- WMo3SSe7 [P3m1], Ta substituting for Mo (site 1 of 3), 1 in 9: DFT (PBE) (remark: doubtful) total magnetization of the cell 0.000 μ_B, maximum local spin moment 0.000 μ_B
- ordered Mg0.25Cd0.25Zn0.5S [#156], neutral cadmium vacancy, biaxial ε_∥ = +1.5% on (0001), 32 atoms/cell: DFT (LDA) (remark: doubtful) total magnetization of the cell 0.000 μ_B
- 2H-tungsten diselenide, neutral fluorine interstitial, biaxial ε_∥ = +2.4% on (0001), 24 atoms/cell: PBE+D3(BJ) maximum atomic displacement in the host lattice 0.996 angstrom
- TiSnS4 [#164], substitutional arsenic impurity at the sulfur site (next to 3 Ti), 1-in-16 doping, with -1.2% equibiaxial strain parallel to (0001): DFT (PBE) (remark: doubtful: it includes the strain energy of another functional's geometry) substitutional energy 2.12 eV
- ordered Hf0.5Zr0.5C [#187], (11-20)-oriented surface, d_slab = 6.7 Å: PW91 (remark: doubtful: it includes the strain energy of another functional's geometry) surface formation energy 3.31 J/m²
- Ag2InSn [#11], (010)-oriented surface, d_slab = 9.8 Å: DFT (r2SCAN) calculated band gap E_g 0.00 eV
- Al2B2N3P [#8], (010)-oriented surface, d_slab = 4.0 Å: DFT (PBEsol) surface formation energy 1.27 J/m²
- Ni3Bi4 [#12], (001)-oriented surface, d_slab = 16.3 Å: DFT (PBEsol) DOS near E_F (about ±0.2 eV) 0.597 states/eV per atom
- Sr2CaMgF8 [I4/mmm]: DFT (PBEsol) (remark: doubtful: it includes the strain energy of another functional's geometry) formation enthalpy -3.75 eV per atom
- monoclinic germanium phosphide, freestanding sheet, 2 monolayers: PBE0@PBE ionisation energy 5.75 eV
- SnSiGe2 [C2/m], (001) surface, 21.3 Å film, hydrogen-capped: DFT (LDA) electron affinity χ 4.37 eV
- brookite (titanium dioxide), (010)-oriented surface, d_slab = 9.2 Å: DFT (PBEsol) ionisation energy 7.92 eV; vs lab value: TiO2 (anatase, I41/amd): ionisation energy = 7.3 eV (valence band maximum relative to vacuum)
- Mn3Ge [#221], (111)-oriented surface, d_slab = 6.2 Å: DFT (PBEsol) surface formation energy 2.13 J/m²
- Mg6S5Se [#156], neutral magnesium self-interstitial, calculated in a cell of 36 atoms: PBE+D4 calculated width of the largest electronic gap close to E_F 2.047 eV, calculated electronic gap between occupied and empty levels 0.780 eV
- Ta3Mo2C5 [C2/m]: DFT (PBEsol) lattice constant a 10.35 angstrom, b-axis length 3.111 angstrom, lattice parameter c 7.675 angstrom
- ordered GeS0.5Se0.5 [#31], substitutional tin impurity at the germanium site (next to 3 S), on 1 of 16 sublattice sites: DFT (LDA) calculated width of the largest electronic gap close to E_F 0.804 eV, calculated electronic gap between occupied and empty levels 0.804 eV; vs lab value: undoped GeS0.5Se0.5 (alloy, Pnma): band gap = 1.28 eV (optical absorption)